Simulation summary

HSE06 predicts that Cu2Mg3NiY6 (Cmmm) (biaxial ε∥ = +1%, (010) plane) has a calculated VBM–CBM gap of 0.00 eV. Experiment gives InP (F-43m) at ambient pressure a band gap of 1.3 eV (300 K). HSE06 gives InP (I4/m) (P = 1 GPa) a calculated VBM–CBM gap of 0.00 eV. HSE06 gives Cd2Mg3S2Te3 (R3m) (biaxial ε∥ = +1%, (0001) plane) a calculated VBM–CBM gap of 1.53 eV. r2SCAN gives Ca2Cl3O2 (C2/m) (-3% [100] uniaxial strain) a calculated VBM–CBM gap of 0.00 eV. In the lab, unstrained Ni3In (P63/mmc) shows a band gap of 0 eV (a metal, no gap). PBEsol gives Ni3In (P63/mmc) (-0.8% uniaxial strain along [1-100]) a calculated VBM–CBM gap of 0.00 eV. sX-LDA predicts that CuMgN (P42/mmc) has a calculated VBM–CBM gap of 0.99 eV. LDA predicts that In3AlAsP3 (Pmm2) has a calculated VBM–CBM gap of 0.70 eV. PBEsol gives LaYGaIn (F-43m) a calculated VBM–CBM gap of 0.00 eV. LDA gives AlSnTe3 (P-31m) (biaxial ε∥ = -2%, (0001) plane) a calculated VBM–CBM gap of 0.37 eV. HSE06 predicts that CaHfIr2Zr (I-4m2) has a calculated VBM–CBM gap of 0.00 eV. LDA predicts that InSbSe (Pm) has a calculated VBM–CBM gap of 0.67 eV. LDA gives LiTeF6 (Fm-3m) a calculated VBM–CBM gap of 0.00 eV. BEEF-vdW gives Nb3Pd (Pm-3n) a calculated VBM–CBM gap of 0.00 eV. r2SCAN predicts that InO4Zn3 (I-42m) has a calculated VBM–CBM gap of 0.00 eV. LDA gives In6PSb5 (P3m1) a calculated VBM–CBM gap of 0.00 eV. BEEF-vdW predicts that AlBrS (Pmn21) (with the lattice vectors of GaSBr) has a calculated VBM–CBM gap of 2.95 eV.